When ordered In0.5Ga0.5As0.125P0.875 (space group Pm) is calculated with DFT (PBE), the formation energy per atom is -0.31 eV per atom.
When In2SbBi (space group P4mm) is calculated with rVV10 (remark: doubtful: it includes the strain energy of another functional's geometry), the formation energy per atom is 0.04 eV per atom.
In experiments on Sr2Si (Pnma), the formation enthalpy is -119.1 kJ/mol (powder, 298 K, Knudsen effusion mass spectrometry and weight loss). When orthorhombic Sr2Si is calculated with DFT (PBE), the formation energy per atom is -0.37 eV per atom.
We ran DFT (PBEsol) on the Mn-Fe compound MnFe6 (space group C2/m) (remark: doubtful) and found that its formation energy per atom is 0.06 eV per atom.
When Pb4TeSe3 (space group Pm-3m) is calculated with PET-MAD-S 1.6 (machine-learned potential), the formation energy per atom is -0.62 eV per atom.
When ordered PbHf0.5Ti0.5O3 (space group P4/mmm) is calculated with BLYP (remark: doubtful: it includes the strain energy of another functional's geometry), the formation energy per atom is -2.54 eV per atom.
In experiments on WS2 (P63/mmc), the formation enthalpy is -259.4 kJ/mol, or -0.8962 eV/atom (thermochemical tables). We ran DFT (PBE) on WS2 (space group P63/mmc) (remark: doubtful: it includes the strain energy of another functional's geometry) and found that its formation energy per atom is -0.89 eV per atom.
When In5Ga2AlP8 (space group Pm) is calculated with DFT (PBEsol), the formation energy per atom is -0.27 eV per atom.
When PdPtTe2 (space group R3m) is calculated with PW91 (remark: doubtful: it includes the strain energy of another functional's geometry), the formation energy per atom is -0.26 eV per atom.
We ran PET-MAD-S 1.6+D3(BJ) (machine-learned potential) on ordered In0.5Ga0.5S0.5Se0.5 (space group R3m) and found that its formation energy per atom is -0.71 eV per atom.
When Sn2Ge3CSi4 (space group Cm) is calculated with MACE-MPA-0 (machine-learned potential), the formation energy per atom is 0.26 eV per atom.
When lithium niobium sulfide (Li3NbS4) (space group P-43m) is calculated with PET-OMAD-S (machine-learned potential), the formation energy per atom is -1.12 eV per atom.